{"formula": "PbGe", "sg": "F-43m, #216", "xc": "DFT-r2SCAN", "formation energy from the elements [eV per atom]": 0.22}
{"formula": "rhombohedral bismuth iron oxide", "xc": "PBE+U", "net spin moment [Bohr magnetons per atom]": 0.00, "experimental value": "BiFeO3 (perovskite): saturation moment per atom 0.01 μB (in a saturating field, 5 K, weak ferromagnetism of canted antiferromagnet, epitaxial film, SQUID magnetometry)"}
{"formula": "RuPdZnPb", "sg": "P4mm, #99", "case": "+1.6% biaxial strain in the (001) plane, other dimensions held", "xc": "r2SCAN+rVV10", "theoretical Eg [eV]": 0.00}
{"formula": "Pb2LaTaO6", "sg": "Pmm2, #25", "case": "at 1.5 GPa", "xc": "DFT-PBEsol", "remark": "doubtful", "hole effective mass (harmonic mean over directions) [m0]": 0.828}
{"formula": "NiCuAl3", "sg": "P3m1, #156", "xc": "DFT-PBE", "ρ0 × λ (∥ c) [10⁻¹⁶ Ω m²]": 17.76}
{"formula": "Al5Ga3N8", "sg": "P-4, #81", "case": "-2.4% biaxial strain in the (100) plane", "xc": "HSE06@PBE", "theoretical direct band gap [eV]": 4.456}
{"formula": "TaNb2VO10", "sg": "Pm", "case": "+2.4% uniaxial strain along [010]", "xc": "DFT-PBE", "longest Ta–neighbour distance in the first coordination sphere [Å]": 2.213, "average transverse strain [%]": -0.705}
{"formula": "γ-cuprous iodide", "sg": "F-43m, #216", "case": "-1.5% biaxial strain in the (111) plane", "xc": "PBE0", "theoretical Eg [eV]": 2.92, "experimental value": "unstrained CuI (F-43m): band gap 3.0 eV (approximate)"}
{"formula": "In4GaAlN6", "sg": "P3m1, #156", "xc": "DFT-r2SCAN", "elastic stiffness coefficient c33 [GPa]": 289.2, "elastic stiffness coefficient c44 [GPa]": 56.00, "isotropic Poisson ratio (VRH)": 0.313, "empirical-model Hv [GPa]": 10.01, "polycrystalline P-wave velocity [km/s]": 6.206, "isotropic aggregate VS [km/s]": 3.237}
{"formula": "TaNbV3Mn", "sg": "R3m, #160", "xc": "MACE-MPA-0 (machine-learned potential)", "volume [Å3/atom]": 14.8}
{"formula": "Rb2FCl", "sg": "Pma2, #28", "xc": "DFT-PBE", "longest Cl–neighbour distance in the first coordination sphere [Å]": 3.295}
{"formula": "RhCoAl2", "sg": "P4/mmm", "xc": "MACE-MPA-0 (machine-learned potential)", "volume [Å3/atom]": 12.6}
{"formula": "Ga5SbSe9", "case": "sheet", "xc": "LAK", "remark": "doubtful", "EA [eV]": 4.35}
{"formula": "In2CO", "sg": "P3m1, #156", "xc": "SevenNet-0 (machine-learned potential)", "volume [Å3/atom]": 16.9}
{"formula": "cubic germanium(II) telluride", "case": "at 2 GPa", "xc": "r2SCAN+SOC", "volume [Å3/atom]": 25.8, "experimental value": "GeTe (Fm-3m) at ambient pressure: volume 26.81 Å³/atom (diffraction)"}
{"formula": "KAuRe2O8", "sg": "I-4, #82", "xc": "DFT-PBEsol", "formation energy from the elements [eV per atom]": -1.44}